| Formula | Space group | System | Method | Volume [Å³ per atom] | experiment |
|---|---|---|---|---|---|
| AgAuMg₂ | Fm3̄m | -1.5% (111) biaxial strain | PBE | 17.8 | - |
| CuK₅Se₃ | P6̄2m | -1.5% (0001) biaxial strain | PBEsol | 33.7 | - |
| MnGeSb2TeSe4 | Cm | - | PBE | 27.1 | - |
| S₄Sn₃Te₄Ti | C2/m | - | r2SCAN | 27.9 | - |
| CaO₆Sn₂Sr | P4/mmm | external pressure of 3 GPa | PBE | 13.4 | - |
| HfZr3N4 | Pm-3m | - | PET-OMAD-S (machine-learned potential) | 11.7 | - |
| hexagonal Li₃P | - | - | PBEsol | 14.6 | volume = 14.63 Å³/atom (167 K, diffraction) |
| O₇P₂Si | P6₃/m | -1.5% (0001) biaxial strain | PBEsol | 11.4 | unstrained O7P2Si (P21/c): volume = 10.88 Å³/atom (diffraction) |
| Ge₉Pb | Imm2 | - | LDA | 24.1 | - |
| delta-CuTi | P4/mmm | - | PBE | 14.4 | volume = 14.08 Å³/atom (diffraction) |
| GeN₄Pt₂Zr | Cm | - | PBEsol | 13.4 | - |
| BiSbSeTe₂ | Cm | +3% (001) biaxial strain | PET-OMat-S+D3(BJ) (machine-learned potential) | 32.4 | - |
| Lu2Pd2Pb | P4/mbm | - | WC | 20.9 | volume = 21.07 Å³/atom (diffraction) |
| Ga₃PtY | I4̄m2 | - | PBEsol | 17.8 | - |
| MgO₃Si | Imm2 | input structure: Imm2 | PBEsol | 8.7 | MgO3Si (Pbca): volume = 10.39 Å³/atom (diffraction) |
| δ-GaSe | - | +1.2% (0001) biaxial strain | r²SCAN+D3(BJ)-ATM | 25.2 | unstrained GaSe (P63mc): volume = 24.41 Å³/atom (diffraction) |